- RhPt2Te6 [C2/m]: PET-OMAD-S (machine-learned potential) GH 23.72 GPa, VRH Young's modulus 63.26 GPa
- beta-Si3N4, +0.75% biaxial strain in the (11-20) plane: GFN1-xTB (tight binding) me* 1.30 m₀ [experiment: Si3N4 (amorphous): electron mass 0.5 m_e (film, approximate value)]
- yttrium indium aluminum nitride (YIn2AlN4) [I4/mmm], at 4 GPa: r2SCAN meta-GGA volume per atom 12.0 Å3/atom
- ordered PbZr0.5Ti0.5O3 [P4mm], +2.4% biaxial strain in the (001) plane: DFT (PBEsol) cell length a 4.090 Å, c-axis length 8.163 Å, ρ 7.899 g/cm^3, average distance from each atom to its closest neighbor 2.087 Å, shortest O–neighbor distance in the first coordination shell 1.785 Å, longest O–X distance (X = first-shell neighbor) 2.078 Å
- AgInPCl [P3m1], +1.5% biaxial strain in the (10-10) plane: HSE06@PBE calculated electronic band gap 1.38 eV
- MnP-type NiSi [Pnma], +1.2% biaxial strain in the (001) plane: DFT (PBEsol) cell length a 5.143 Å, length of lattice vector b 3.416 Å, c-axis length 5.436 Å, ρ 6.037 g/cm^3, average distance from each atom to its closest neighbor 2.273 Å, shortest Ni–neighbor distance in the first coordination shell 2.273 Å [experiment: NiSi (orthorhombic Pnma): a = 5.178, b = 3.331 Å (Pnma setting, powder XRD, on the paper's own axes); unstrained NiSi (B31 (MnP type), Pnma): density 5.86 g/cm³]
- magnesium cadmium selenide (MgCd2Se3) [P21], -1% uniaxial strain along [010]: DFT (PBEsol) (remark: doubtful: it relaxed to a cell whose proportions differ from the given one's by over 8%) harmonic mean of the directional hole effective masses 0.322 m₀, E_strain 0.343 meV/atom, uniaxial stress σ (positive in tension) -0.402 GPa
- sodium selenide (Na2Se) [P63/mmc]: DFT (PBE) volume per atom 23.5 Å3/atom [experiment: Na2Se (Fm-3m): volume 26.31 Å³/atom (diffraction)]
- L12 AuCu3, +3% uniaxial strain along [001]: DFT-LDA electronic density of states near the Fermi level (within about 0.2 eV) 0.284 states/eV per atom, Fermi-surface average of vF 8.299 10⁵ m/s, E_strain 2.965 meV/atom
- bismuth aluminum oxide (BiAlO3) [P4mm]: GW (G0W0 from PBE) calculated electronic band gap 2.83 eV
- intermetallic HfMoPt8 [P-1], -1.2% uniaxial strain along [001]: PET-MAD-S 1.6 (machine-learned potential) volume per atom 15.6 Å3/atom
- nickel platinum silicide (Ni4Pt2Si3) [Amm2]: DFT (PBE) cell length a 3.319 Å, length of lattice vector b 11.06 Å, c-axis length 6.258 Å, ρ 10.25 g/cm^3, average distance from each atom to its closest neighbor 2.340 Å, shortest Pt–neighbor distance in the first coordination shell 2.352 Å
- In2Ga4PAs5 [Pm], +0.8% biaxial strain in the (001) plane: DFT (PBE) volume per atom 25.4 Å3/atom
- NbSiC2 [P3m1]: PET-OMat-S (machine-learned potential) C44 25.03 GPa
- intermetallic NiMo [Pm-3m], on the lattice of NiFe: r2SCAN meta-GGA magnetization M 0.00 μ_B/atom
- vanadium chromium oxide (V3CrO8) [Cmmm]: revPBE electronic density of states near the Fermi level (within about 0.4 eV) 0.409 states/eV per atom, DOS spin polarization near EF 86.09 %, max. atomic spin moment ms 2.424 Bohr magnetons